First-principles data

Al2Nb5Ti in P-4m2 / SevenNet-l3i5 (machine-learned potential) / elastic stiffness constant C44: 49.00 GPa / Poisson's ratio from the Hill-averaged bulk and shear moduli: 0.337 / v_L (polycrystal): 5.640 km s⁻¹ / polycrystalline transverse sound velocity: 2.799 km s⁻¹ / Debye temperature (elastic): 360.1 K
AlIn5P5Sb in Pmm2, ε = +2% along [100], all other strain components zero / GFN1-xTB (tight binding) / strain energy E_s: 3.320 meV atom⁻¹ / axial stress under uniaxial loading (tensile positive): 1.999 GPa
WAs in Pnma / r2SCAN / bulk modulus K: 192 GPa
ZrIrSi in P-62m / HSE06 / theoretical band gap: 0.00 eV; vs experiment: ZrIrSi (Pnma): band gap 0 eV (a metal, no gap)
RbTaP2O8 in C2/m / r2SCAN / formation energy per atom: -2.72 eV atom⁻¹
chalcopyrite AlCuTe2, biaxially strained by +3% in the (001) plane, cell otherwise fixed / B3LYP / theoretical band gap: 2.20 eV; vs experiment: unstrained AlCuTe2 (I-42d): band gap 2.06 eV
BaPtO3 in Cmcm, on the lattice of SrPtO3 / r2SCANh / theoretical smallest direct gap: 2.069 eV
PdAg2O2 in Immm, biaxially strained by +2% in the (010) plane, cell otherwise fixed / r2SCAN+rVV10 / strain energy E_s: 6.985 meV atom⁻¹ / average in-plane stress (σ_xx + σ_yy)/2 (tensile > 0): 4.171 GPa